Calculated properties

Cd3Mg2Se3Te2 in R3m, under uniaxial strain of -2.4% in the [0001] direction / DFT (PBEsol) (remark: without LO-TO splitting) / maximum zone-center phonon frequency (no LO-TO splitting): 312 cm-1
CrB4 in Immm / vdW-DF3-opt1 / average DOS within approximately ±0.2 eV of the Fermi level: 0.110 states/eV per atom
chalcopyrite ZnGeAs2 in I-42d / r2SCAN meta-GGA / volume: 22.5 Å³/atom; vs experiment: volume 22.40 Å³/atom (diffraction)
ZnCd4S3Se2 in R3m / r2SCAN meta-GGA / cell parameter a: 4.156 angstrom / c-axis length: 51.14 angstrom / ρ_calc: 5.009 g/cm³ / nearest-neighbor distance averaged over all atoms: 2.503 angstrom
ZrS in P4/nmm / PET-OMat-S (machine-learned potential) / wavenumber of the lowest-lying optical phonon at the Brillouin zone centre (negative if imaginary): 39.24 cm-1
NbCrBa2S6 in Fm-3m / DFT (PBEsol) (remark: not the ground state) / bulk modulus K: 80 GPa
Bi2S3 in C2/m / rVV10 (remark: doubtful: it relaxed to a cell whose proportions differ from the given one's by over 8%) / volume: 26.8 Å³/atom; vs experiment: Bi2S3 (Pnma): volume 24.91 Å³/atom (diffraction)
InSc7O12 in Pm / DFT-LDA (remark: doubtful: it includes the strain energy of another functional's geometry) / heat of formation: -3.58 eV atom⁻¹
TiAs2 in P6422 / HSE06 hybrid DFT / wavenumber of the lowest-lying optical phonon at the Brillouin zone centre (negative if imaginary): -25.97 cm-1
ZrBi2BaO6 in R-3, under an applied pressure of 4.5 GPa / WC / volume: 16.4 Å³/atom
TiZrSb in P4/nmm / PET-MAD-S 1.6 (machine-learned potential) / c44: 24.49 GPa / isotropic Poisson ratio (VRH): 0.386
MgSiPAs in I2_12_12_1 / r2SCAN meta-GGA / harmonic mean of the directional hole effective masses: 0.318 m₀